compound  symmetry  system  theory  remark  calculated minimum direct band gap [eV]  observed
Al5 As2 Sb3  I-4m2, no. 119  -  DFT (PBEsol)  -  0.715  -
Be1 Cd2 Se4 Zn1  R3m, no. 160  cell parameters taken from BeCd2ZnS4  HSE06 hybrid DFT  -  2.217  -
O8 Si3 Ti1  Cmmm, no. 65  -  DFT (PBEsol)  -  1.707  -
rhombohedral barium titanium oxide  R3m, no. 160  (10-10)-plane biaxial strain: +3%, cell clamped out of plane  mBEEF  -  3.850  unstrained BaTiO3 (tetragonal, P4mm): smallest direct gap 3.13 eV (single crystal, 298 K, from k^2 extrapolation, optical absorption edge)
Cd1 S2 Se2 Zn3  Pm, no. 6  -  HSE06 hybrid DFT  -  2.409  -
Ca1 O6 Pb2 W1  C2/m, no. 12  -  mBJ  -  3.290  -
Be1 Hg3 S4  I-42m, no. 121  -1% (001) biaxial strain  evGW0@r²SCAN  -  1.378  -
Lu1 Se8 V2 Y1  I-4, no. 82  +0.75% (001) biaxial strain  TM  -  0.222  -
BeCd3S2Se2  R3m  -  HISS  -  1.300  -
I1 P1 Sr2  P-3m1, no. 164  cell parameters taken from Ba2PI  HSE06 hybrid DFT  -  2.325  -
Bi1 K2 Na1  F-43m, no. 216  cell parameters taken from K2NaSb  r²SCAN+D3(BJ)  -  0.844  -
Cd1 O2 Zn1  I-42d, no. 122  -  r²SCAN+D3(BJ)-ATM  -  0.352  -
Al1 Ga1 In2 Se4  C2, no. 5  cell parameters taken from In2AlGaS4  vdW-DF2  doubtful: this method may have relaxed the cell to another structure than the given one  1.385  -
TiSi2C3  P3m1  at 20 GPa  GW (G₀W₀@PBEsol)  -  1.830  -
Al1 B2 Ga1 Sb4  Cm, no. 8  -  SCAN  -  0.279  -
Ba3 Ga1 N3  P63/m, no. 176  -  DFT (PBEsol)  -  0.477  -
scandium(III) oxide  C2/m, no. 12  -  DD-RSH-CAM  -  7.393  Sc2O3 (Ia-3): band gap 6.3 eV
Cd1 Li2 Se4 Si1  I-4, no. 82  -  MS2  -  3.048  -
Mg2SeCl2  P-3m1  -  HSE06+D3(BJ)  -  4.189  -
Ge1 Pb1 Se2 Sn2 Te2  Pm, no. 6  (001)-plane biaxial strain: +1.6%, cell clamped out of plane  HISS  -  0.861  -
As2 K1 Li1 Mg2  P4mm, no. 99  -  DFT-LDA  -  1.170  -
Br1 Cl1 Rb2  P4/mmm, no. 123  cell parameters taken from Cs2ClBr  TPSS  -  4.589  -
GaAl2N3  Imm2  at 12 GPa  revM06  -  6.503  GaAl2N3 (alloy, P63mc): band gap 4.87 eV (film, optical transmittance and reflectance)
Mg4HfGeO8  F-43m  -  HSE06 hybrid DFT  -  5.184  -